Calculations on V4HfSiN2 (P-6m2) with DFT (LDA) yield a volume of 11.7 Å^3/atom.
With PBEsol0, we obtain for AgNa2Cl3 (P-3m1) a volume of 21.3 Å^3/atom.
Calculations on Bi₈Te₃ (R-3m) (at 6 GPa) with DFT-PBEsol yield a volume of 30.6 Å^3/atom.
With mBEEF, we obtain for CsCl-type CoFe a volume of 11.4 Å^3/atom. When CoFe (Pm-3m) is measured, the volume is 11.66 Å³/atom (diffraction).
With WC, we obtain for D03 Fe₃Ga a volume of 11.6 Å^3/atom. In the lab, Fe3Ga (Pm-3m) shows a volume of 12.45 Å³/atom (diffraction).
With PET-OMat-S (machine-learned potential), we obtain for Cs₂NaSbO₄ (I-4) a volume of 22.8 Å^3/atom.
With PBE+U, we obtain for Rb₂Mn₂Nb₄O₁₃ (C2/m) a volume of 15.4 Å^3/atom.
With DFT-r2SCAN, we obtain for TiMoMgC (P6₃mc) a volume of 14.7 Å^3/atom.